Simulation summary

When In4P3As (space group #38) is calculated with GFN1-xTB (tight binding), the cell volume per atom is 26.9 Å3/atom.

We ran GGA-PBE on AuCd (space group P-6m2) and found that its mean density of states in a window of roughly ±0.2 eV centred on EF is 0.322 states/eV per atom, its G_Hill is 16.87 GPa, its aggregate Young's modulus Y (VRH) is 47.29 GPa, its elastic stiffness c11 is 81.85 GPa, its elastic stiffness c12 is 67.10 GPa and its elastic stiffness c13 is 88.41 GPa.

We ran r²SCAN on TaWSi4 (space group #65) (-1.5% [001] uniaxial strain) and found that its cell volume per atom is 13.8 Å3/atom.

When InPO4 (space group #152) is calculated with MACE-MPA-0 (machine-learned potential) (remark: without LO-TO splitting), the highest Γ-point phonon frequency is 1077 cm^-1.

When CrCoBr4 (space group Cmmm) is calculated with SevenNet-l3i5 (machine-learned potential), the formation enthalpy is -0.56 eV/atom.

When HfMoSi4 (space group Cmme) is calculated with r²SCAN, the theoretical density is 7.284 g/cm3, the mean nearest-neighbor separation is 2.608 Å, the a-axis lattice constant is 4.622 Å, the b-axis length is 8.148 Å, the lattice constant c is 9.364 Å and the mean Hf-site bond distance (CN = 10) is 2.745 Å.

We ran r²SCAN on ZrNbN2 (space group #164) and found that its formation enthalpy is -1.57 eV/atom.

When TiAg3 (space group Pm-3m) is calculated with GGA-PBE, the net magnetic moment μ is 0.54 Bohr magnetons per atom.

When SnGe2Si3N8 (space group Pm) (+1.2% biaxial strain in the (001) plane) is calculated with GGA-PBEsol, the cell volume per atom is 12.1 Å3/atom.

We ran PW91 on TaMo5N6 (space group #187) and found that its mean density of states in a window of roughly ±0.4 eV centred on EF is 0.516 states/eV per atom.

We ran PET-OMat-S (machine-learned potential) on Ga5AlP5Sb (space group #156) and found that its bulk modulus K is 68 GPa.

As measured, TiS (P63/mmc) has a density of 4.46 g/cm³ (hexagonal, theoretical density) and a = 3.299, c = 6.38 Å (NiAs type, 298 K). When TiS (space group #194) is calculated with GGA-PBEsol, the theoretical density is 4.642 g/cm3, the mean nearest-neighbor separation is 2.450 Å, the a-axis lattice constant is 3.208 Å, the lattice constant c is 6.416 Å and the mean S-site bond distance (CN = 6) is 2.450 Å.

When GaAlO3 (space group #8) (+2.25% (001) biaxial strain) is calculated with PBE+D2 (remark: doubtful), the hole effective mass (harmonic mean over directions) is 5.003 mₑ.

When SnMgSeTe (space group R3m) is calculated with GGA-PBEsol (remark: doubtful: the gap is so narrow that the bands may be crossed or inverted), the computed Eg is 0.04 eV.

When CeRuPO (space group #129) (at a pressure of 5 GPa) is calculated with MACE-MPA-0 (machine-learned potential), the cell volume per atom is 15.5 Å3/atom.

We ran rVV10 on Ge2Si (space group I4/mmm) (remark: doubtful) and found that its mean density of states in a window of roughly ±0.2 eV centred on EF is 0.440 states/eV per atom.

When RbI (Fm-3m) is measured, the electron mass is 0.72 m_e (polaron mass, low temperature, cyclotron resonance). When rock-salt RbI (space group Fm-3m) is calculated with r²SCAN, the CBM effective mass is 0.35 mₑ.

We ran GGA-PBEsol on Hf2Zr3O10 (space group I4/mmm) and found that its a-axis lattice constant is 3.569 Å, its lattice constant c is 25.24 Å, its theoretical density is 8.164 g/cm3, its mean nearest-neighbor separation is 2.182 Å, its shortest Zr–X distance (X in the first shell) is 2.190 Å and its longest Zr–X distance (X = first-shell neighbor) is 2.192 Å.

We ran PET-OMAD-S (machine-learned potential) on CoCuAl2 (space group #67) (+1.5% (001) biaxial strain) and found that its ΔE vs. the undeformed cell is 5.841 meV per atom and its average in-plane normal stress (+ tensile, − compressive) is 4.957 GPa.

When BeZnO2 (space group P3m1) (+0.75% biaxial strain in the (0001) plane) is calculated with GGA-PBE, the static dielectric constant κ is 10.8.

When NbRu2Mo (space group P4mm) is calculated with GGA-PBEsol, the minimum optical phonon frequency ω_min at the Γ point (imaginary modes negative) is 112.8 cm^-1.

We ran r²SCAN on NiPd2Zn (space group #123) (keeping the NiCu2Zn lattice) and found that its net magnetic moment μ is 0.22 Bohr magnetons per atom.

When Li2O (space group Fm-3m) (at 3 GPa) is calculated with GGA-PBE, the CBM effective mass is 0.52 mₑ.

When Sr2HfPbO6 (space group #225) is calculated with MACE-MPA-0 (machine-learned potential), the G_Hill is 74.54 GPa, the aggregate Young's modulus Y (VRH) is 190.6 GPa, the elastic stiffness c11 is 271.3 GPa, the elastic stiffness c12 is 79.66 GPa, the elastic stiffness c44 is 62.97 GPa and the ν_VRH is 0.279.

We ran GGA-PBE on Cs4HgCdTe2 (space group #166) (+1% (0001) biaxial strain) and found that its cell volume per atom is 48.4 Å3/atom.

When Hg2CoNb2O8 (space group #15) is calculated with PBE+U, the a-axis lattice constant is 20.02 Å, the b-axis length is 6.327 Å, the lattice constant c is 5.398 Å and the angle β between the conventional lattice vectors a and c is 90.80 degrees.

As measured, GaAl2N3 (alloy, P63mc) has a band gap of 4.87 eV (film, optical transmittance and reflectance). When GaAl2N3 (space group P-3m1) is calculated with vdW-DF2, the computed Eg is 1.32 eV.

We ran PET-MAD-S 1.6 (machine-learned potential) on TiTa2NbAl12 (space group #47) (shear strain of +2.25% between the [010] and [001] directions) and found that its ΔE vs. the undeformed cell is 2.597 meV per atom and its τ_shear is 2.368 GPa.

Experiment gives unstrained Ge (Fd-3m) a volume of 22.64 Å³/atom (298 K, diffraction). When Ge-IV (+1.5% (110) biaxial strain) is calculated with Tersoff (force field), the cell volume per atom is 21.4 Å3/atom.

We ran r²SCAN on TaNbSb2 (space group #44) and found that its G_Hill is 53.13 GPa, its aggregate Young's modulus Y (VRH) is 141.3 GPa, its ν_VRH is 0.330, its vL (polycrystal) is 4.546 km/s, its transverse elastic wave velocity in the polycrystal is 2.290 km/s and its Debye temperature from elastic wave velocities is 276.2 K.

When SiSn (space group #160) is calculated with MACE-MPA-0 (machine-learned potential), the formation enthalpy is 0.16 eV/atom.

When Ge2SSe (space group #11) (-2.4% [100] uniaxial strain) is calculated with GGA-PBE, the hole effective mass (harmonic mean over directions) is 0.492 mₑ.